When InAs (F-43m) is measured, the surface energy is 0.43 J/m² (single crystal, (110) face, indentation). At the DFT-PBE level, the (10-10) facet of wurtzite indium(III) arsenide (P63mc, hexagonal) (14.9 Å film) shows a surface energy of 0.42 J/m².
At the DFT-PBEsol level, Ge2Si3 (Cm) shows a calculated widest gap near the Fermi level of 0.452 eV and a calculated gap between filled and empty levels of 0.452 eV.
According to DFT (LDA), the (110) surface of RhAl3 (P4/mmm) (8.0 Å film) has a density of states within about 0.2 eV of the Fermi level of 0.537 states/eV per atom.
According to PBE+D3(BJ), substitutional Ga on the Sn site (next to 3 S and 3 Te) in ordered SnSSe0.5Te0.5 (P3m1, trigonal) (under +1% of biaxial strain in the (0001) plane (on the ordered crystal's own axes), 12.5% Ga) (remark: doubtful: the average over energy may be far from the value at the Fermi level itself, and can even change the other way) has a density of states within about 0.4 eV of the Fermi level of 0.206 states/eV per atom.
At the PBE0+D3(BJ) level, WPN (P3m1, trigonal) shows a calculated band gap of 1.64 eV.
At the LAK level, substitutional C on the N site (site 4 of 6) in ZnAl6SnN8 (Pm, monoclinic) (1 in 16) shows a net spin moment of the cell of 0.998 μB and a largest spin moment on one atom of 0.169 μB.
According to DFT-PBE, the neutral O vacancy (next to 1 Ti) in orthorhombic perovskite barium titanium oxide (30-atom cell, from the pure elements) has a formation energy of 5.30 eV.
In the lab, bulk GeO2 (rutile, P42/mnm) shows a band gap of 4.68 eV. According to HSE06@PBE, the (100) facet of tetragonal germanium oxide (11.1 Å film) has a calculated smallest direct gap of 3.822 eV.
According to WC, the (0001) facet of Pt2Rh (P-3m1, trigonal) (13.6 Å film) (remark: doubtful: it includes the strain energy of another functional's geometry) has a surface energy of 1.87 J/m².
According to DFT-r2SCAN, the (001) facet of Ag2In5 (C2/m, monoclinic) (7.1 Å film) (remark: doubtful: it includes the strain energy of another functional's geometry) has a surface energy of 0.44 J/m².
At the DFT-PBE level, the (10-10) surface of Zr2AlN (P63/mmc) (8.5 Å film) shows a surface energy of 2.11 J/m².
According to DFT-PBEsol, the (010) surface of NiCu5 (Cmmm) (21.2 Å film) has a surface energy of 1.83 J/m².
According to rVV10, an isolated sheet of YBr (yttrium monobromide) (P-3m1, trigonal) (1 layer) has a density of states within about 0.2 eV of the Fermi level of 1.365 states/eV per atom.
At the PBE+D3(BJ) level, TiSn3Se8 (P-3m1, trigonal) shows a calculated gap between filled and empty levels of 0.000 eV.
According to DFT-PBE, the (11-20) facet of TiAl (titanium aluminide) (P-6m2, hexagonal) (5.7 Å film) has a work function of 3.47 eV.
At the r2SCAN+rVV10+SOC level, an isolated sheet of ZrSnS2Se2 (P2/m, monoclinic) (2 layers) shows a work function of 6.39 eV.
At the DFT-r2SCAN level, substitutional Sb on the Ge site (next to 4 Si) in ordered Si0.5Ge0.4Sn0.1 (R3m, rhombohedral) (8.33% Sb) shows a lattice constant a of 4.014 Å, a lattice constant c of 48.99 Å, a mean distance from the doped site to its 4 nearest neighbours of 2.606 Å and a change in volume per atom of 1.569 %.
At the DFT-HSE06 level, the (010) facet of LiCoF4 (P21/c, monoclinic) (4.8 Å film) (remark: not the ground state) shows an electron affinity of 6.19 eV.
At the DFT-PBEsol level, the (110) facet of TiTaRu2 (P4/mmm, tetragonal) (4.3 Å film) shows a work function of 4.40 eV.
At the DFT-PBEsol level, the neutral P vacancy in ordered InP0.5As0.5 (P3m1, trigonal) (36-atom cell, from the pure elements) (remark: doubtful) shows a formation energy of 2.22 eV.
Experimentally, Zn0.75Cd0.25S (alloy, P63mc) has a band gap of 3.2 eV (film, optical absorption). At the HSE06@PBE level, ordered Zn0.75Cd0.25S (P-43m, cubic) shows a calculated band gap of 2.94 eV.
According to DFT-PBEsol, Sr2HfSnO6 (P4/m, tetragonal) has a volume of 13.4 Å³ per atom.
At the LAK level, the (001) surface of RbF (Fm-3m) (5.5 Å film) (remark: doubtful: it includes the strain energy of another functional's geometry) shows a surface energy of 0.21 J/m².
At the DFT-PBE level, the (11-20) facet of ordered Ga0.5Al0.5P (R3m, rhombohedral) (3.9 Å film) shows an electron affinity of 3.75 eV.